Calculated properties

Formula, Symmetry, System, Theory, Remark, Result, lab value
Al₄NP₂As, "P-4m2, No. 115", lattice fixed to that of Ga₄NP₂As, evGW@r2SCAN, -, calculated energy band gap 1.97 eV, -
AlGa₃PAs₃, "Pmm2, No. 25", uniaxial [010] strain of -0.75%, DFT (LDA), -, E_strain 0.477 meV/atom; uniaxial stress σ (positive in tension) -0.918 GPa, -
Sr₃Se₂Te, "P-3m1, No. 164", -, DFT-PBEsol, -, electron band mass 0.36 m₀, -
CuTi₂B₂, "Cmmm, No. 65", -, DFT (LDA), doubtful: it includes the strain energy of another functional's geometry, ΔHf -0.70 eV/atom, -
sodium thioarsenate, "Pmn2₁, No. 31", -, r2SCANh+SOC, -, mean atomic volume 26.9 Å³ per atom, -
Na2LiAgBe4Sb4, C2/m, -, DFT-PBEsol, -, ΔHf -0.08 eV/atom, -
YScAg4, C2/m, +1% biaxial strain in the (010) plane, SevenNet-0 (machine-learned potential), -, E_strain 0.874 meV/atom; average in-plane stress (tensile positive) 0.666 GPa, -
AgZn₃Ba₄Ge₄, "I-42m, No. 121", -, PET-OMat-S (machine-learned potential), without LO-TO splitting, maximum zone-center phonon frequency (no LO-TO splitting) 156 cm⁻¹, -
InScO, "R-3m, No. 166", -, DFT-PBEsol, -, lowest zone-center optical phonon frequency (negative if imaginary) 45.94 cm⁻¹, -
Sb2ScAlO6, R3m, +0.75% shear strain between [1-100] and [0001], PET-MAD-S 1.6 (machine-learned potential), -, E_strain 0.034 meV/atom; shear component of the stress tensor 0.148 GPa, -
Al₃Pt₂Sc, "P6/mmm, No. 191", -, r2SCAN+SOC, -, "near-Fermi-level density of states (DOS, window half-width ≈ 0.2 eV) 0.416 states/eV per atom", -
Al2Ga2P3As, P3m1, -, r2SCAN+D3(BJ), -, calculated energy band gap 1.80 eV, -
ordered In₀.₂Al₀.₈N, "R-3m, No. 166", "+1.6% biaxial strain in (0001), no Poisson relaxation", DFT-r2SCAN, -, mean nearest-neighbour distance 2.087 Å; shortest bond length from In to its first coordination sphere 2.268 Å; distance from indium to the furthest atom in its first coordination sphere 2.268 Å, -
ZrTiNSe, R3m, on the lattice of ZrTiCSe, LDA (VWN), -, "near-Fermi-level density of states (DOS, window half-width ≈ 0.2 eV) 0.588 states/eV per atom; Fermi-surface average of vF 3.893 10⁵ m/s", -
LaYGaSi, Amm2, -, DFT-PBEsol, -, lowest zone-center optical phonon frequency (negative if imaginary) 117.3 cm⁻¹; λ 0.431; electronic MFP λe (T = 300 K) 3.220 nm, -
SnPb₅S₄Se₂, "P-3m1, No. 164", -1.2% (11-20) biaxial strain, SevenNet-l3i5 (machine-learned potential), -, mean atomic volume 27.3 Å³ per atom, -
AgRhIr₂, "Pmm2, No. 25", -, DFT-r2SCAN, -, λ 0.372; electronic MFP λe (T = 300 K) 5.636 nm, -
perovskite potassium zinc fluoride, "Pm-3m, No. 221", under 10 GPa, DFT (LDA), -, mean atomic volume 11.4 Å³ per atom, KZnF3 (Pm-3m) at ambient pressure: volume 13.29 Å³/atom (diffraction)
InPd₃Sr₂, "R-3m, No. 166", lattice fixed to that of Ca₂Pd₃In, DFT-HSE06, without LO-TO splitting, maximum zone-center phonon frequency (no LO-TO splitting) 235 cm⁻¹, -
InPdNi₂, "P4/mmm, No. 123", -, SevenNet-l3i5 (machine-learned potential), without LO-TO splitting, maximum zone-center phonon frequency (no LO-TO splitting) 233 cm⁻¹, -
Nb3Ru6Mn2Fe, Immm, -, DFT-PBEsol, -, bulk modulus 243 GPa, -
AuPtTi₂, "Cmmm, No. 65", -, DFT-PBEsol, without LO-TO splitting, maximum zone-center phonon frequency (no LO-TO splitting) 282 cm⁻¹, -
In₃B₂As₅, "I-4m2, No. 119", -, PET-MAD-S 1.6 (machine-learned potential), without LO-TO splitting, maximum zone-center phonon frequency (no LO-TO splitting) 601 cm⁻¹, -
ordered Ge₀.₂₅Sn₀.₇₅O, "Amm2, No. 38", -, r2SCAN+rVV10, without LO-TO splitting, maximum zone-center phonon frequency (no LO-TO splitting) 492 cm⁻¹, -